Computed values

fluorite-type LaH2 (+0.5% biaxial strain in the (001) plane) was studied in DFT (PBEsol), where its lowest optical phonon frequency at Γ (imaginary shown as negative) equals 832.9 1/cm, its phonon-induced electrical resistivity parallel to the basal plane at 300 K equals 16.61 μΩ-cm, its phonon-induced electrical resistivity in the c direction at 300 K equals 16.06 μΩ-cm, its electron-phonon mass enhancement parameter λ equals 0.197 and its average distance an electron travels between collisions at 300 K equals 10.47 nm. In experiments on unstrained LaH2 (Fm-3m), the resistivity is 30 μΩ cm (295 K). Within DFT (PBEsol), BN in F-43m (-2% biaxial strain in the (111) plane) is found to have a Poisson's ratio ν_H in the Hill approximation of 0.142, a polycrystalline longitudinal sound velocity of 16.49 km/s, a polycrystalline transverse sound velocity of 10.65 km/s and a θ_D from the mean sound velocity of 1953 K. In the lab, unstrained BN (cubic, F-43m) shows a Poisson's ratio of 0.15. In the lab, unstrained BN (zinc blende, F-43m) shows a longitudinal speed of sound of 16420 m/s (average calculated from measured elastic moduli) and a transverse speed of sound of 11200 m/s (orientational average, inelastic X-ray scattering). In the lab, unstrained BN (zincblende, F-43m) shows a Debye temperature of 1700 K (derived from infrared spectrum, infrared spectroscopy). trigonal GaBNP in P3m1 (+2.4% biaxial strain in the (0001) plane) was studied in DFT (PBEsol), where its mean atomic volume equals 12.2 Å³/atom. Within DFT (PBEsol), epsilon-ZrH2 in I4/mmm is found to have an electrical resistivity at 300 K of 12.8 μΩ-cm.